Simulation summary

When GaBSb₂ [P3m1] is calculated with PET-OMAD-S (machine-learned potential), the Voigt–Reuss–Hill shear modulus is 35.93 GPa, the E_Hill is 91.70 GPa, the elastic constant C11 is 115.1 GPa, the elastic constant C12 is 43.08 GPa, the elastic constant C13 is 34.82 GPa and the elastic constant C33 is 163.0 GPa.
We ran PBEsol on Al₂CuO₂S₂ [Imma] (+1% [010] uniaxial strain) and found that its unit-cell parameter a is 5.946 Å, its cell parameter along the b axis is 7.241 Å, its cell length c is 8.436 Å, its theoretical density is 3.906 g/cm³, its average nearest-neighbor distance ⟨dNN⟩ is 2.024 Å and its minimum first-shell coordination distance d_min of Al is 1.889 Å.
Measurements on unstrained ZrSiO4 (zircon, tetragonal, I41/amd) find a highest zone-centre phonon of 1008 cm⁻¹ (Raman spectroscopy). When zirconium orthosilicate [F4̄3m] (biaxially strained by -1.5% in the (110) plane, cell otherwise fixed) is calculated with LDA (remark: without LO-TO splitting), the top zone-centre optical mode is 1109 1/cm.
When PtSnS₄ [C2/m] (biaxially strained by -1.5% in the (001) plane) is calculated with PBE+D3(BJ), the effective mass of electrons is 0.39 m₀.
We ran PET-OMAD-S (machine-learned potential) on Al₂Cr₃TiC₂ [P3m1] (under +3.38% shear between [11̄00] and [112̄0]) and found that its total energy per atom referenced to zero strain is 4.325 meV per atom and its shear stress τ is 3.668 GPa.
When MgCuNi [P3m1] is calculated with PBEsol, the density of states N(E) averaged over approximately EF ± 0.2 eV is 0.626 states/eV per atom.
When ordered In₀.₅Ga₀.₅P [P4̄m2] (fixed InGaAs₂ cell) is calculated with PBEsol (remark: doubtful), the bulk modulus is 39 GPa.
We ran rSCAN on NbTi3Si8 [Pmm2] (+2% uniaxial strain along [100]) (remark: doubtful: the average over energy may be far from the value at the Fermi level itself, and can even change the other way) and found that its density of states N(E) averaged over approximately EF ± 0.4 eV is 0.311 states/eV per atom.
We ran LDA on ScSbO₄ [Cmmm] and found that its computed minimum vertical band gap is 1.318 eV.
We ran HSE06@PBE on ordered Ge₀.₅Si₀.₅O₂ [P3̄m1] (at 6 GPa) and found that its computed minimum vertical band gap is 6.068 eV.
We ran PBE on MoNbO₅ [Amm2] and found that its density of states N(E) averaged over approximately EF ± 0.2 eV is 0.302 states/eV per atom, its spin polarisation of the electronic states near the Fermi level is -5.51 % and its maximum site-projected spin moment is 0.384 Bohr magnetons.
When ordered Hf₀.₂₅Zr₀.₇₅O₂ [Pmm2] (under +4.5% shear between [100] and [010]) is calculated with SevenNet-0 (machine-learned potential), the total energy per atom referenced to zero strain is 10.58 meV per atom and the shear stress τ is 6.492 GPa.
We ran PBEsol on ordered Cd₀.₅Zn₀.₅S [P3m1] (biaxially strained by -1% in the (0001) plane) (remark: doubtful) and found that its static dielectric constant ε0 is 9.3.
We ran CHGNet 0.3.0 (machine-learned potential) on Zn₅MgSe₆ [P3m1] (biaxially strained by +1.6% in the (101̄0) plane) and found that its mean atomic volume is 24.6 A^3/atom.
When unstrained PbHfO3 (perovskite, Pbam) is measured, the band gap is 3.4 eV (optical measurement). We ran RPBE on lead hafnate [Pm3̄m] (fixed PbTiO₃ cell) and found that its computed minimum vertical band gap is 2.595 eV.
We ran MS2 on W₃TaCN₃ [Cm] and found that its density of states N(E) averaged over approximately EF ± 0.2 eV is 0.489 states/eV per atom.